Mg3Cd2HgSe6 (P3m1) (at 4 GPa) was studied in GGA-PBEsol, where its volume equals 25 Å³/atom.
Sr3SiO (Imma) (+0.5% (100) biaxial strain) was studied in r²SCANh, where its calculated smallest direct gap equals 0.760 eV. Measurements on Sr3SiO (Pnma) find an optical gap of 0.84 eV (from a Tauc plot for a direct gap, at room temperature, by diffuse reflectance, on a pressed powder).
Within r²SCAN+D3(BJ), N (nitrogen) (P63/mmc) (under an applied pressure of 0.5 GPa) is found to have a median energy of the optical transitions of 11.90 eV.
Zr6Ge2N (P-31m) was studied in HISS, where its calculated band gap equals 0.0 eV.
Within HSE, AuCu5Mg8Ge2 (C2/m) is found to have a calculated band gap of 0.0 eV.
Within HSE, KBiN2 (Fd-3m) (on the lattice of KTaN2) is found to have a calculated smallest direct gap of 0.494 eV.
GaWBa2O6 (Fm-3m) was studied in optPBE-vdW, where its density of states within about 0.2 eV of the Fermi level equals 0.693 states/eV per atom, its shear modulus (Hill average) equals 79.65 GPa, its Young's modulus (Hill average) equals 204.1 GPa, its elastic constant C11 equals 234.9 GPa, its elastic constant C12 equals 116.0 GPa and its elastic constant C44 equals 96.87 GPa.
CoIr2Nb (P4/mmm) was studied in rMS-RPBEl, where its density of states within about 0.2 eV of the Fermi level equals 0.453 states/eV per atom and its mean Fermi velocity equals 5.030 10⁵ m/s.
Within GGA-PBEsol, Al5InNSb5 (P3m1) is found to have a density of states within about 0.4 eV of the Fermi level of 0.135 states/eV per atom.
Within G0W0+BSE, InSiO3 (P-31m) (-3% uniaxial strain along [1-100]) is found to have a refractive index at 589 nm with excitons of 1.906.
InBiO2 (C2/c) was studied in GGA-PBEsol, where its density of states within about 0.2 eV of the Fermi level equals 0.141 states/eV per atom.
Within GGA-PBEsol, GdC2 (C2/m) is found to have a density of 7.608 g/cm³, a mean distance to the nearest neighbour of 1.687 Å, a lattice constant a of 5.145 Å, a lattice constant b of 5.098 Å, a lattice constant c of 6.157 Å and a β of the conventional cell of 101.5 °. In experiments on GdC2 (I4/mmm), the density is 6.9 g/cm³.
C6H14Cl4CoAs2 (P21/c) was studied in HSE06+D3, where its net moment equals 0.1 μB/atom.
MnSn6 (Cmcm) (at 2 GPa) was studied in SevenNet-l3i5 (machine-learned potential), where its volume equals 24 Å³/atom.
Within DD-PBE0, GaBr2 (gallium dibromide) (C2/m) (under an applied pressure of 3 GPa) is found to have a calculated band gap of 3.8 eV.
Within DD-RSH-CAM, K2RbCsCl4 (P2/m) is found to have an onset of strong absorption (10 per μm) of 9.156 eV, a reflectance at 589 nm of 3.742 %, a refractive index at 589 nm of 1.480, an extinction coefficient at 589 nm of 0.000, a refractive index at 193 nm of 1.580 and an extinction coefficient at 193 nm of 0.000.
Within GGA-PBEsol, MgCaRb2Sb2 (P-4m2) (uniaxial strain ∥ [001]: +1%) (remark: doubtful) is found to have a hole mass (harmonic mean over directions) of 0.807 m_e.
C12H16CdN2O8 (C2/m) was studied in rVV10 (remark: doubtful), where its hole mass (harmonic mean over directions) equals 7.297 m_e.
Within rVV10, C18H16Cl2N4O2S2 (P-1) is found to have a volume of 11 Å³/atom. As measured, it has a volume of 11.07 Å³/atom (300 K, diffraction).
Within PET-OMat-S (machine-learned potential), Y3Ru2Zn4 (C2/m) is found to have an energy of formation of -0.3 eV/atom.
C10H10F6IN2P (C2/m) (-1.5% biaxial strain in the (100) plane) was studied in r²SCAN+D3(BJ) (remark: doubtful), where its hole mass (harmonic mean over directions) equals 1.708 m_e.
Within HSE, Ga5N2P2As (C2) (C2 order) (remark: doubtful: it includes the strain energy of another functional's geometry) is found to have an energy relative to the Imm2 order of -2.120 meV/atom.
Within HSE06+D3, C16H11BrO (P21/c) (under an applied pressure of 1.5 GPa) is found to have a calculated smallest direct gap of 2.608 eV and a hole mass (harmonic mean over directions) of 3.090 m_e.
Within PBEsol+D3(BJ), gamma-Cu3Sn (Fm-3m) (at 8 GPa) is found to have a density of states within about 0.2 eV of the Fermi level of 0.196 states/eV per atom and a mean Fermi velocity of 13.15 10⁵ m/s.
Within r²SCAN+D3(BJ), YBrClI (P-1) is found to have a volume of 30 Å³/atom.
GaTiO3 (R3c) was studied in GGA-PBEsol, where its net moment equals 0.2 μB/atom.
HgSnPb3S5 (R3m) was studied in OFR2, where its hole mass (harmonic mean over directions) equals 0.407 m_e.
Within AM05, CoNi2Cu5 (C2/m) is found to have a density of states within about 0.2 eV of the Fermi level of 1.005 states/eV per atom, a spin polarisation near the Fermi level of -64.36 % and a largest spin moment on one atom of 1.612 μB.
HfCrF6 (I4/mmm) (under an applied pressure of 9 GPa) was studied in HSE, where its net moment equals 0.5 μB/atom.
Within r²SCAN, Hf2Zr2C3O (R-3m) (at 15 GPa) is found to have a bulk modulus of 288 GPa.
Within DFT-LDA, In2NP (P3m1) (P3m1-type order, 38% pairs of dissimilar atoms) (remark: doubtful: it includes the strain energy of another functional's geometry) is found to have an energy relative to the P3m1 order with 25% unlike pairs of 8.782 meV/atom.
6R-tantalum disulfide (uniaxial strain ∥ [1-100]: -1.6%) was studied in r²SCAN+D3(BJ), where its volume equals 19 Å³/atom. Experimentally, unstrained TaS2 (Fmm2) has a volume of 35.06 Å³/atom (diffraction).